| Formula | Space group | System | Theory | Remark | Result | measured |
|---|---|---|---|---|---|---|
| YGe (100) surface | Pnma | thickness t = 11.8 Å | DFT-PBEsol | - | E_surf 1.7 J m⁻² | - |
| Ti5Si4 | P4_12_12 | - | BEEF-vdW | doubtful: it includes the strain energy of another functional's geometry | ΔEf -0.8 eV atom⁻¹ | formation enthalpy = -683 kJ/mol, or -0.786 eV/atom (mass spectrometry) |
| SnIn2GeP4 | Fmm2 | - | DFT-PBEsol | - | electronic DOS in a window of about ±0.4 eV centered on the Fermi energy 0.173 states/eV per atom | - |
| CaMgSbI | R-3m | two-dimensional structure, 2-layer slab | PBEsol+D3 | - | IP 5.1 eV | - |
| SrCaNF | R3m | (11-20) surface, 10.8 Å film | r²SCAN-L | doubtful: it includes the strain energy of another functional's geometry | E_surf 1.1 J m⁻² | - |
| La4RuCuAu2 | Pmm2 | - | DFT-PBEsol | - | polycrystalline longitudinal sound velocity 3.178 km/s; polycrystalline transverse sound velocity 1.415 km/s; Debye temperature ΘD from the average sound velocity 162.5 K | - |
| Mg3Gd2Ni2 | Cmmm | - | PET-OMat-S (machine-learned potential) | - | volume 22 Å³/atom | - |
| Ni6ZnCdO14 | R3 | - | GAM | - | mixing enthalpy with respect to R-3 Ni3ZnO7 and R-3 Ni3CdO7 10.88 meV/atom | - |
| MgB7 (magnesium heptaboride) | Imma | - | DFT-HSE06 | doubtful: it includes the strain energy of another functional's geometry | ΔEf -0.1 eV atom⁻¹ | - |
| AgAlTe2 (silver aluminum telluride) | - | (010) surface slab, film thickness ~9 Å, {110}-oriented with respect to the parent cubic axes, S in place of the outermost Te | HSE06+BSE | - | ground-state direct-exciton binding energy 0.590 eV; photon energy of the first optically allowed exciton resonance 1.719 eV | - |
| Y3Sc7 | C2/m | (100) surface, 8.3 Å film | r²SCAN+D3(BJ)-ATM | doubtful: it includes the strain energy of another functional's geometry | E_surf 1.3 J m⁻² | - |
| KClF2 (11-20) surface | R-3m | thickness t = 13.0 Å | DFT-HSE06 | - | E_surf 0.2 J m⁻² | - |
| Mg2La2Sb2N (001) surface | I4/mmm | thickness t = 8.0 Å | vdW-DF3-opt2 | - | work function φ 2.3 eV | - |
| Ag2TlAsS4 (010) surface | I222 | thickness t = 6.8 Å | DFT-r2SCAN | - | E_surf 0.2 J m⁻² | - |
| Ti4Fe5Ga (110) surface | P4/mmm | thickness t = 6.2 Å | DFT-PBEsol | - | electronic DOS in a window of about ±0.2 eV centered on the Fermi energy 1.144 states/eV per atom; electron spin polarization in an energy window around EF -50.15 %; largest on-site spin moment 1.459 Bohr magnetons | - |
| baddeleyite titanium dioxide | - | - | DFT-HSE06 | - | theoretical max. energy gap near EF 3.929 eV; theoretical energy gap between occupied and unoccupied states 3.929 eV | TiO2 (phase not stated): band gap = 3.0 eV (bulk) |